DFT results

| Compound | Space group | System | Method | Remark | Result | expt. |
|---|---|---|---|---|---|---|
| barium zirconium tin oxide Ba2ZrSnO6 | Fm-3m, no. 225 | under 5 GPa pressure | PBE | without LO-TO splitting | highest-frequency Γ mode without LO–TO splitting 780 cm^-1 | - |
| iron rhenium oxide Fe2ReO6 | P42/mnm, no. 136 | - | r2SCAN | - | highest spin magnetic moment among all atomic sites 4.030 μB | - |
| Ir-Co-Pt compound IrCo2Pt | I-4m2, no. 119 | +1% biaxial strain in (100), no Poisson relaxation | PBEsol | - | DOS within ~0.2 eV of EF 1.527 states/eV per atom; avg. Fermi velocity vF 2.645 10⁵ m/s; spin polarization around the Fermi energy -5.11 %; highest spin magnetic moment among all atomic sites 1.477 μB; energy relative to the unstrained structure 4.369 meV/atom; ⟨σ∥⟩ (tension positive) 5.556 GPa | - |
| cobalt nickel oxide CoNiO2 | P2/m, no. 10 | +2.4% biaxial strain in (100), no Poisson relaxation | PBE | doubtful | DOS within ~0.4 eV of EF 0.867 states/eV per atom | - |
| lanthanum selenide La2Se3 | R-3m, no. 166 | - | LDA | - | VRH shear modulus G 10.22 GPa; E_VRH 27.40 GPa; C11 73.72 GPa; C12 24.59 GPa; C13 14.82 GPa | - |
| GeSi4C5 | I-4m2 | +1.6% biaxial strain in the (001) plane | GFN1-xTB (tight binding) | - | mean atomic volume 11.7 A^3/atom | - |
| Ga4Te2SeS | - | two-dimensional structure, strained +2.4% along both in-plane axes | HSE06@PBE | - | computed smallest valence-to-conduction band gap at the same k-point 2.127 eV | - |
| BaSnO2Te | P4/mmm, no. 123 | - | MACE-MPA-0 (machine-learned potential) | - | mean atomic volume 23.7 A^3/atom | - |
| S | Pm-3m, no. 221 | under 4.5 GPa pressure | PET-OMat-S (machine-learned potential) | - | mean atomic volume 16.4 A^3/atom | S (Fddd) at ambient pressure: volume = 25.76 Å³/atom (298 K, diffraction) |
| KLiTaNbO6 | R3, no. 146 | - | LDA | - | conduction-band effective mass 0.83 m0 | - |
| AuGaSSe | R3m, no. 160 | with the lattice vectors of InGaSSe | optB88-vdW | - | DOS within ~0.2 eV of EF 0.683 states/eV per atom; avg. Fermi velocity vF 3.972 10⁵ m/s | - |
| InB2AlN4 | P3m1, no. 156 | - | PET-OMAD-S (machine-learned potential) | - | formation enthalpy -0.50 eV atom⁻¹ | - |
| Zr3Ge3N8 | R3 | +1% biaxial strain in the (0001) plane | PET-MAD-S 1.6 (machine-learned potential) | - | energy relative to the unstrained structure 1.954 meV/atom; ⟨σ∥⟩ (tension positive) 2.147 GPa | - |
| GaN | P-6m2 | - | LDA | - | mean atomic volume 9.9 A^3/atom | GaN (P63mc): volume = 11.52 Å³/atom (diffraction) |
| InAlPAs | Pmm2, no. 25 | - | PET-OMat-S (machine-learned potential) | - | mean atomic volume 24.8 A^3/atom | - |
| CdSiN2 | P3m1, no. 156 | - | PBEsol | doubtful | C44 49.85 GPa; VRH Poisson's ratio 0.312; vL (polycrystal) 6.421 km/s; S-wave velocity of the polycrystalline material 3.353 km/s; elastic Debye temperature θD 486.8 K | - |